Calculated properties

crystal; space group; system; functional; result; expt.
NiTeO4; P2/c; -; r²SCAN+U; calculated energy band gap 1.79 eV; -
orthorhombic LiCaBi; Pnma, #62; (100) face; r²SCAN+rVV10; surface energy σ 0.82 J m⁻²; -
orthorhombic Nb2Pd; Fmmm, #69; (117) face; r2SCAN meta-GGA; surface energy σ 2.29 J m⁻²; -
Sc5Re2C7; Cmmm; -; the bands' velocities (r²SCAN, with PBEsol's spin-orbit correction); unscreened free-carrier plasma energy (r2SCAN meta-GGA, any SOC correction included) 2.91 eV; -
cubic HfCr2; Fd-3m, #227; -; r²SCAN+rVV10; atomic volume 14.5 Å³ per atom; -
orthorhombic BaSr2Zn4; Immm, #71; -; r2SCAN meta-GGA; "modulus of rigidity 8 GPa; Young modulus 22 GPa"; -
monoclinic Na3GaF6; P21/c, #14; -; HSE06 hybrid DFT; calculated E_g^dir 8.66 eV; -
La2Al3Sn; P6/mmm; -; r²SCAN, from the optical spectrum; ω_p,intra 3.18 eV; -
orthorhombic Ti3IrO; Cmcm, #63; -; r2SCAN meta-GGA; B_0 207 GPa; -
tetragonal AgZn2AlS4; I-42m, #121; -; ensemble Monte Carlo (on r²SCAN's valleys corrected by HSE06); "relative decrease in electron velocity between the peak-velocity field and twice that field 35 %; maximum electron drift velocity 1.78 10⁷ cm/s; average electron transit velocity for the first 50 nm traveled in a 100 kV/cm field 1.90 10⁷ cm/s; drift velocity of electrons in an electric field of 100 kV/cm 1.67 10⁷ cm/s"; -
tetragonal Ba2HfO4; I4/mmm, #139; -; r2SCAN meta-GGA; magnetization M 0.00 μB per atom; -
orthorhombic LaLuO3; Pnma, #62; -; HSE06 hybrid DFT; calculated E_g^dir 6.37 eV; optical gap 5.6 eV (perovskite)
monoclinic Lu2Ge2O7; C2/m, #12; -; r2SCAN meta-GGA; "modulus of rigidity 56 GPa; Young modulus 148 GPa"; -
karrooite (MgTi2O5); Cmcm; -; HSE06 hybrid DFT; "dS/dΩ of the strongest Raman line with ω > 50 cm⁻¹ (HSE06) 435.0 10⁻⁹ per cm and steradian; total Raman scattering efficiency above 50 cm⁻¹ (HSE06, LO modes excluded) 1968.6 10⁻⁹ per cm and steradian; HSE06 area fraction of the strongest peak in the Raman spectrum 22 %; maximum phonon frequency ω_max at Γ (HSE06, no NAC) 801 cm^-1"; highest zone-centre phonon 784 cm⁻¹ (at room temperature, by Raman spectroscopy, on a powder)
orthorhombic RbCu2TaSe4; Ama2, #40; (010) face; r²SCAN+rVV10; ionization potential 4.38 eV; -
Ti2PtGa; P4/mmm; -; r2SCAN meta-GGA; "max. atomic moment 0.67 μ_B; magnetisation μ_0M 0.00 T; magnitude of the spin polarization at the Fermi level 0.00 %; min(E_non-FM) − E_FM -5 meV per magnetic atom"; -
GaCrTeO6; P42nm; gap: HSE06, wavelength: 589, thickness: 500; r²SCAN+U with independent particles and HSE06's gap; "α(589 nm) 0.00 per μm; theoretical maximum solar cell efficiency for a film 500 nm thick 0.0 %; ε_∞ (IPA) 4.09; Abbe no. 34.3"; -
monoclinic Ca5Ge2N6; C2/c, #15; -; r²SCAN with the gap of HSE06, with independent particles; "largest principal static electronic refractive index n(0) 2.24; single-oscillator energy E_0 6.8 eV"; -
Ga2O3; C2/m; temperature: 300; Boltzmann equation in PET-MAD, on a structure that the potential relaxed and DFT didn't; "relative weight of the Wigner coherence term in κ_lat at 300 K (BTE with an ML interatomic potential) 1.90 %; four-phonon scattering fraction for heat-carrying phonons at 300 K (BTE, MLIP) 5.4 %; cutoff MFP giving half of the total lattice thermal conductivity at 300 K by the BTE with a machine-learned force field 50.9 nm; phonon thermal conductivity along a at 300 K from the BTE with MLIP force constants 11.12 W/m-K; MLIP-based phonon thermal conductivity in the b direction at 300 K from Boltzmann transport theory 20.42 W/m-K; κ_L along c at 300 K (MLIP-BTE) 15.69 W/m-K"; Ga2O3 (β, C2/m): thermal conductivity 0.2 W/(cm K), thermal conductivity 21 W/(m K)
tetragonal K5CoO2Se; P4/mmm, #123; -; HSE06 hybrid DFT; calculated energy band gap 2.31 eV; -
tetragonal GaAlSb2; I-42d, #122; -; G0W0 with spin-orbit coupling; calculated energy band gap 1.34 eV; -
Ca3FeRhO6; R-3c; gap: G0W0, wavelength: 193, period: 100, width: 30, height: 150; Meep, on r²SCAN with the gap of VASP's G0W0@r²SCAN; "polarization extinction ratio (PER) of the wire grid at 193 nm 49.4 dB; transmittance of the wire-grid polariser at a wavelength of 193 nm 16 %"; -
tetragonal Zr4WN4; I4/m, #87; -; r2SCAN meta-GGA; magnetization M 0.00 μB per atom; -
orthorhombic Co4GeB; Pnma, #62; -; r2SCAN meta-GGA; formation enthalpy -0.05 eV atom⁻¹; -